Calculated properties

compound & space group & system & functional & remark & result & expt. \\
\hline
ordered Ga₀.₇₅Al₀.₂₅N & P3m1, no. 156 & +0.5% (101̄0) biaxial strain & GFN1-xTB (tight binding) & - & strain energy 0.399 meV per atom; mean biaxial stress (tension positive) 0.974 GPa & - \\
LaLuO3 & P3m1 & - & SevenNet-0 (machine-learned potential) & - & V/N 14.8 Å³/atom & - \\
Ba₃ZrTi₂O₉ & Pmm2, no. 25 & +3.6% (001) biaxial strain & DFT-r2SCAN & - & longest Zr bond length in the first coordination shell 2.225 Å; perpendicular strain ε_⊥ along the (001) normal -2.693 % & - \\
gray As & R-3m & +2.4% uniaxial strain along [1-100] & SevenNet-l3i5+D3(BJ) (machine-learned potential) & - & lowest optical phonon frequency at Γ (imaginary shown as negative) 154.0 cm⁻¹ & - \\
Au₄In₇Bi & Amm2, no. 38 & +0.8% (100) biaxial strain & RPBE & doubtful & strain energy 0.847 meV per atom & - \\
Na₂CoHfO₄ & C2/m, no. 12 & - & DFT-PBE & - & magnetization M 0.38 Bohr magnetons per atom & - \\
ordered MoSe₀.₅S₁.₅ & - & 2D form & DFT-PBEsol & - & theoretical min. direct gap 1.728 eV & - \\
ordered In₀.₂₅Al₀.₇₅Sb & Amm2, no. 38 & - & GLLB-SC & - & theoretical min. direct gap 1.347 eV & - \\
MgZn4S4Se & R3m & +1.2% biaxial strain in the (0001) plane & DFT-PBEsol & - & electron effective mass m* 0.16 m_e & - \\
face-centered cubic copper & - & - & SCAN & - & electronic density of states near the Fermi level (within about 0.2 eV) 0.284 states/eV per atom; avg. Fermi velocity v_F 11.45 10⁵ m/s & - \\
Hf3Zr3N4 & C2/m & - & PET-OMAD-S (machine-learned potential) & - & bulk modulus K 188 GPa & - \\
Zr2MoSnTe8 & P2/m & - & DFT-r2SCAN & - & electronic density of states near the Fermi level (within about 0.4 eV) 0.445 states/eV per atom; DOS spin polarization near E_F 24.70 %; maximum spin magnetic moment on a single atom 1.768 μB & - \\
Mg₂HgIn₂Pb & Pm, no. 6 & - & DFT-PBE & - & electronic density of states near the Fermi level (within about 0.4 eV) 0.408 states/eV per atom & - \\
SnSi₅Ge₆ & Pm, no. 6 & - & PET-OMAD-S (machine-learned potential) & - & Θ_D (elastic) 352.5 K & - \\
Ba₄TiMn₃O₁₂ & Cmmm, no. 65 & - & PBE+U & - & V/N 12.8 Å³/atom & - \\
ordered NaCrP₀.₂₅As₀.₇₅ & Pmm2, no. 25 & - & DFT-PBEsol & - & V/N 18.4 Å³/atom & - \\
HfNb3O8 & I-42m & - & SevenNet-l3i5 (machine-learned potential) & - & C11 296.6 GPa; C12 150.7 GPa; C13 80.04 GPa; C33 208.4 GPa; C44 -15.52 GPa & - \\
ordered LiTa₀.₅Nb₀.₅O₃ & R3, no. 146 & - & DFT-PBE & - & V/N 10.9 Å³/atom & - \\
trigonal Te & P3121 & +1.5% biaxial strain in the (10-10) plane & r²SCAN+rVV10 & - & V/N 34.7 Å³/atom & unstrained Te (P3121): volume = 33.94 Å³/atom (diffraction) \\
Ir₂Cu & I4/mcm, no. 140 & - & DFT-PBEsol & - & bulk modulus K 282 GPa & - \\
SrEu2As4 & Fdd2 & - & PBE+U & - & magnetization M 2.00 Bohr magnetons per atom & - \\
SnGeSi₁₀ & Cm, no. 8 & -1% (100) biaxial strain & DFT-r2SCAN & - & theoretical min. direct gap 1.033 eV & - \\
Ni₆GeSi₅ & Pmm2, no. 25 & - & DFT (LDA) & doubtful: it includes the strain energy of another functional's geometry & ΔH_f -0.42 eV/atom & - \\
TiTaAl₂ & P3m1, no. 156 & -1.2% (0001) biaxial strain & SevenNet-l3i5 (machine-learned potential) & - & strain energy 1.640 meV per atom; mean biaxial stress (tension positive) -1.307 GPa & - \\